Calculated properties

| Compound | Space group | System | Functional | Remark | Result | experimental value |
|---|---|---|---|---|---|---|
| Sr2ZrNbO6 | P4/mmm | on the lattice of Sr2ZrVO6 | WC | - | density of states at the Fermi energy 0.218 states/eV per atom | - |
| CrFeB₄ | P6̄m2, no. 187 | [11̄00] axis strained uniaxially by -1% | GGA-PBEsol | - | volume per atom 7.7 Å³ per atom | - |
| Sn₂SeTe₃ | P3m1, no. 156 | - | rev-vdW-DF2 | - | formation energy from the elements -0.08 eV per atom | - |
| TaNb3Mo2 | P-3m1 | +0.75% shear strain between [0001] and [1-100] | GGA-PBEsol | - | average distance from each atom to its closest neighbor 2.753 Å; shortest Nb nearest-neighbour distance 2.747 Å; maximum first-shell bond length around niobium 2.811 Å | - |
| Sr₂PbTiO₆ | I4/m, no. 87 | - | GGA-PBEsol | doubtful | hole effective mass (harmonic mean over directions) 2.339 m0 | - |
| CdZnAl4O8 | Cm | +1.12% shear strain between [010] and [100] | PBE+D3(BJ) | - | calculated direct band gap 2.053 eV | - |
| BaZrGe₂O₇ | Imma, no. 74 | - | GGA-PBEsol | - | formation energy from the elements -2.35 eV per atom | - |
| HfSi3O8 | R3m | - | r²SCAN | doubtful: it includes the strain energy of another functional's geometry | formation energy from the elements -3.11 eV per atom | - |
| beta-Li₃PO₄ | - | at a pressure of 3 GPa | GGA-PBEsol | - | a 6.028 Å; unit cell dimension b 5.165 Å; c lattice constant 4.778 Å; ρ 2.585 g/cm3; average distance from each atom to its closest neighbor 1.682 Å; mean distance d_avg of the 4 nearest atoms from the P site 1.550 Å | Li3PO4 (Pmn21): a = 6.115, b = 5.234, c = 4.845 Å (on the paper's own axes); Li3PO4 (lithiophosphate, Pmn21) at ambient pressure: density 2.48 g/cm³ (X-ray) |
| Ni₂InBi | Pmn2₁, no. 31 | [010] axis strained uniaxially by +1.2% | GGA-PBE | - | average DOS within approximately ±0.2 eV of the Fermi level 0.682 states/eV per atom; strain energy Es 0.511 meV/atom; σ_uniaxial (tensile > 0) 0.465 GPa | - |
| Si | - | - | WC | - | volume per atom 20.1 Å³ per atom | volume 20.02 Å³/atom (diffraction) |
| Au | Fm-3m | - | AM05 | - | bulk modulus 173 GPa | bulk modulus 167 GPa (fcc, commercial purity) |
| GeTe | - | atomically thin sheet, strained -1.5% along both in-plane axes | SCAN | - | ionization energy 3.85 eV | - |
| CoV₂Se₄ | C2/m, no. 12 | [100] axis strained uniaxially by +1% | GGA-PBEsol | - | average DOS within approximately ±0.2 eV of the Fermi level 0.757 states/eV per atom; strain energy Es 0.857 meV/atom; σ_uniaxial (tensile > 0) 1.628 GPa | - |
| KNaH₂Te₂ | Pm, no. 6 | - | r²SCAN+D3(BJ) | - | calculated direct band gap 2.749 eV | - |
| α-CaF₂ | - | - | GGA-PBEsol | without LO-TO splitting | ω_max(Γ) 320 cm⁻¹ | highest zone-centre phonon 320 cm⁻¹ (fluorite, Raman spectroscopy) |